First-principles data

Crystal	Symmetry	Case	expt.	Theory	Remark	Result
SrLaCuFeO5	Pmmm	-	-	r²SCAN+U	-	net magnetic moment 0.00 μB per atom
Tl2O3	Pnma	-	Tl2O3 (Ia-3): density 10.038 g/cm³ (273 K, vacancy-containing, oxygen-deficient sample), cohesive energy 3.12 eV per atom (heats of formation)	r²SCAN	-	density 9.96 g/cm³; energy above competing phases 77 meV/atom; cohesive energy 3.24 eV/atom
LiMnTe2	P312	-	-	r²SCAN	-	volume 23.7 Å³ per atom
MnMoO4·H2O	P-1	-	-	r²SCAN+U+rVV10	-	net magnetic moment 0.00 μB per atom
Eu3HF5	Amm2	-	-	r²SCAN	-	volume 14.6 Å³ per atom
HgF2 (mercury difluoride)	Cmce	-	HgF2 (Fm-3m): cohesive energy 2.25 eV per atom (heats of formation)	r²SCAN	-	density 8.94 g/cm³; cohesive energy 2.31 eV/atom
Bi2ThO4Cl2	I4/mmm	-	-	r²SCAN	-	formation energy -2.31 eV per atom
RbBS3	P2_1/c	-	-	HSE	-	calculated band gap 3.47 eV
CeSnI6	P-31c	-	-	r²SCAN+rVV10	-	formation energy -0.97 eV per atom
TlFeO2	I-42d	-	-	HSE	-	largest atomic moment 3.72 μB; magnetisation 0.00 T; lead of parallel spins over the best other order -318 meV per magnetic atom
ScUO4	P2/c	-	-	r²SCAN	-	net magnetic moment 0.00 μB per atom
CsFe2P5O16	Pc	-	-	r²SCAN+U	-	largest atomic moment 4.05 μB; magnetisation 0.00 T; lead of parallel spins over the best other order -11 meV per magnetic atom
MoAl5B3C	P3m1	-	-	r²SCAN	-	volume 12.8 Å³ per atom
Tl2MnFe2S5	Imm2	-	-	r²SCAN	-	density 5.41 g/cm³; energy above competing phases 68 meV/atom; cohesive energy 3.77 eV/atom
CsK4AuSn4	I-4	-	-	HSE	-	calculated least direct gap 1.30 eV
HgW2Cl6	Fm-3m	-	-	r²SCAN+rVV10	-	net magnetic moment 0.00 μB per atom
ilmenite-type MgMnO3	-	-	ordered moment 2.527 μB (for Mn, 3 K, powder neutron diffraction)	r²SCAN+U	-	largest atomic moment 2.63 μB; magnetisation 0.72 T; lead of parallel spins over the best other order 2 meV per magnetic atom
ErTmN2	R-3m	-	-	GGA-PBEsol	4f moments left out	net magnetic moment 0.00 μB per atom
RhS2	Pa-3	-	-	GGA-PBE	-	density 5.83 g/cm³; energy above competing phases 72 meV/atom; cohesive energy 4.33 eV/atom; states at Fermi level 0.74 per eV per atom
RbVBr3	P6_3/mmc	-	volume 29.85 Å³/atom (diffraction)	r²SCAN+U+rVV10	-	volume 29.6 Å³ per atom
Ba4InNbO8	I41/amd	-	-	r²SCAN	-	volume 16.6 Å³ per atom
TaRe2Al	Fm-3m	-	-	r²SCAN	-	net magnetic moment 0.00 μB per atom
KLuTiO4	P4/nmm	-	-	HSE	-	net magnetic moment 0.00 μB per atom
VFe2Ir3	C2/m	-	-	r²SCAN	-	formation energy -0.31 eV per atom
CoAsS	Pmn21	-	-	r²SCAN	-	bulk modulus 141 GPa
Ni3Be2Sb2	R-3m	-	-	r²SCAN+rVV10	-	density 7.21 g/cm³; energy above competing phases 69 meV/atom; cohesive energy 4.29 eV/atom; states at Fermi level 0.27 per eV per atom
ZrGeTe	P4/nmm	spin-unpolarized	-	GGA-PBE	-	formation energy -0.80 eV per atom
SrNb2O6 (strontium metaniobate)	Amm2	-	-	r²SCAN	-	net magnetic moment 0.00 μB per atom
RbOH (rubidium hydroxide)	P4/nmm	-	-	r²SCAN	-	volume 15.8 Å³ per atom
BaNi2O4	P6322	-	-	r²SCAN+U	-	density 4.87 g/cm³; energy above competing phases 220 meV/atom
VSiO3	R3c	-	-	r²SCAN+U	-	volume 8.9 Å³ per atom
Eu3SiO	Pnma	-	-	GGA-PBE	-	largest atomic moment 6.60 μB; magnetisation 2.07 T; size of the spin polarisation at Fermi level 100 %; lead of parallel spins over the best other order 50 meV per magnetic atom